DFT results

- rock salt SrSe (space group Fm-3m, no. 225), under biaxial strain of +3% in the (001) plane, other dimensions fixed: DFT (PBEsol) static dielectric constant κ 13.1 [expt.: unstrained SrSe (Fm-3m): static permittivity 8.5]
- ZrSeTe (space group P-6m2), +2% uniaxial strain along [11-20]: WC (remark: doubtful) density of states within about 0.2 eV of the Fermi energy 0.401 states/eV per atom
- GaSe, atomically thin sheet, -1.5% in-plane uniaxial strain perpendicular to the shortest lattice vector: DFT (PBE) ionisation energy 5.82 eV
- SnSiGe2 (space group R3m), +1.6% biaxial strain in the (0001) plane, other dimensions held: DFT (LDA) density of states within about 0.2 eV of the Fermi energy 0.056 states/eV per atom, E(ε) − E(0) 5.794 meV/atom, average in-plane stress (σxx + σyy)/2 (tensile > 0) 2.452 GPa
- NiW5 (space group Cmmm, no. 65), at 7.5 GPa: LAK density of states within about 0.2 eV of the Fermi energy 0.591 states/eV per atom
- wurtzite InSb, Cmc2₁ starting structure: DFT (PBE) theoretical Eg 0.00 eV [expt.: InSb (F-43m): band gap 0.17 eV (298 K, direct)]
- GaLiF4 (space group P-43m, no. 215): PET-MAD-S 1.6 (machine-learned potential) bulk modulus B 49 GPa
- NiMn2Fe (space group P4/mmm, no. 123): MACE-MPA-0 (machine-learned potential) mean atomic volume 11.4 A^3/atom
- AlGa2In3P6 (space group Cm, no. 8), [100] axis strained by +2%, remaining dimensions unchanged: DFT (r2SCAN) conduction-band effective mass 0.12 mₑ
- Al2RhRu (space group P4/mmm, no. 123), uniaxial [110] strain of -1%: DFT (PBE) (remark: without LO-TO splitting) highest Γ-point phonon frequency 370 cm⁻¹
- MgSiN2 (space group P3m1, no. 156): SevenNet-l3i5 (machine-learned potential) elastic constant C44 46.77 GPa, ν_VRH 0.317, longitudinal acoustic velocity (polycrystalline average) 9.151 km s⁻¹, isotropic aggregate VS 4.739 km s⁻¹, Debye temperature (elastic) 705.7 K [expt.: MgSiN2 (Pna21): Poisson's ratio 0.237 (ceramic), longitudinal speed of sound 10.33 km/s (polycrystal), transverse speed of sound 5.99 km/s (polycrystal), Debye temperature 900 K (polycrystal, from elastic constants)]
- ZnCd2Br6 (space group P-3m1, no. 164): PET-OMAD-S+D3(BJ) (machine-learned potential) E_form -1.05 eV/atom
- RhMnCu3O5 (space group P2/m, no. 10): PBE+U maximum spin magnetic moment on a single atom 4.200 μ_B
- ordered LiTa0.5Nb0.5O3 (space group R3, no. 146), biaxially strained by -1.2% in the (0001) plane: DFT (PBE) (remark: doubtful) conduction-band effective mass 2.46 mₑ
- InP (space group I4/mcm): WC E_form 0.21 eV/atom [expt.: InP (F-43m): formation enthalpy -88.7 kJ/mol (298 K)]
- ordered In1.5Ga0.5S3 (space group R3, no. 146): MACE-MPA-0 (machine-learned potential) wavenumber of the lowest-lying optical phonon at the Brillouin zone centre (negative if imaginary) 57.56 cm⁻¹
- 2H-WTe2 (space group P63/mmc, no. 194), biaxially strained by -1.5% in the (0001) plane: rev-vdW-DF2 conduction-band effective mass 0.38 mₑ
- VSeTe (space group P-6m2, no. 187), using the MoSeTe cell parameters: DFT (PBEsol) density of states within about 0.2 eV of the Fermi energy 0.605 states/eV per atom, DOS spin polarization near EF -28.82 %, maximum spin magnetic moment on a single atom 1.049 μ_B
- AgYCs2Cl6 (space group I4/mmm, no. 139): DFT (PBEsol) a 7.465 Å, cell length c 10.55 Å, ρ 3.814 g/cm3, avg. NN distance rNN 2.835 Å
- Al4YN5 (space group C2/m, no. 12): DFT (r2SCAN) ρ 4.494 g/cm3, avg. NN distance rNN 2.010 Å, a 9.789 Å, b 2.961 Å, cell length c 7.603 Å, conventional unit cell angle β 116.5 °
- YCaPS (space group P4/mmm, no. 123), biaxially strained by -1.6% in the (100) plane: DFT (PBEsol) cell length c 5.552 Å, ρ 3.678 g/cm3, avg. NN distance rNN 2.776 Å, minimum first-shell coordination distance d_min of Y 2.776 Å, d_max from Y to its first coordination shell 2.795 Å, (100) out-of-plane strain 1.035 %
- Hg2BaAs2 (space group I4/mmm, no. 139), uniaxial [110] strain of -2.4%: LAK density of states within about 0.2 eV of the Fermi energy 0.286 states/eV per atom
- Mo4WZrN6 (space group P3m1, no. 156), uniaxial [1-100] strain of +3%: CHGNet 0.3.0 (machine-learned potential) mean atomic volume 10.7 A^3/atom
- CsPbBr2Cl (space group P4/mmm), +1.6% biaxial strain in the (100) plane, other dimensions held: DFT (r2SCAN) hole effective mass mh* harmonically averaged over directions 0.206 mₑ, E(ε) − E(0) 3.312 meV/atom, average in-plane stress (σxx + σyy)/2 (tensile > 0) 0.880 GPa